Calculated properties

Formula	Space group	Case	measured	Method	Calculated widest gap near the Fermi level [eV]	Calculated gap between filled and empty levels [eV]
silicon monophosphide (SiP)	-	sheet	-	PBE+D3(BJ)	1.934	1.934
Al2AsPO8	#82	neutral native O interstitial, supercell of 24 atoms	-	DFT-r2SCAN	4.056	4.056
stishovite (silicon(IV) oxide)	-	-	optical gap = 8.75 eV (single crystal, 290 K, optical absorption threshold)	HSE06@PBE	7.851	7.851
GaAl2N3	#71	neutral interstitial H, supercell of 30 atoms	GaAl2N3 (alloy, P63mc): band gap = 4.87 eV (film, optical transmittance and reflectance)	revPBE	2.507	0.000
ordered Mg0.5Zn0.5O	#115	-	Mg0.5Zn0.5O (alloy, P63mc): band gap = 4.5 eV (film)	DFT-HSE06	3.564	3.564
MgAg6Cl8	#139	Se dopant on a Cl site (6-fold site), substituted fraction x = 1/16	-	DFT-PBEsol	0.625	0.000
Mo2Se3Te	P3m1	neutral Li interstitial, 24-atom cell	Mo2Se3Te (alloy, P63/mmc): optical gap = 1.42 eV (1 layer, photoluminescence peak)	DFT-PBE	0.376	0.000
PbSn3O8	#65	neutral missing Sn atom (site 1 of 2), supercell of 24 atoms	-	DFT-PBEsol	0.360	0.000
GeSiC2	R3m	-	-	HSE06@PBE	1.116	1.116
Cd2Zn4Se3Te3	#156	neutral missing Zn atom (site 2 of 4), supercell of 36 atoms	-	WC	0.526	0.000
ordered Cd0.5Zn0.5S	#115	neutral antisite Zn on the Cd sublattice, supercell of 32 atoms	-	HSE06@PBE	2.449	2.449
MgTe	F-43m	neutral Te vacancy, 32-atom cell	undoped MgTe (F-43m): band gap = 3.5 eV (quoted in the Experimental column of Table 1)	PBE0@PBE	2.978	2.978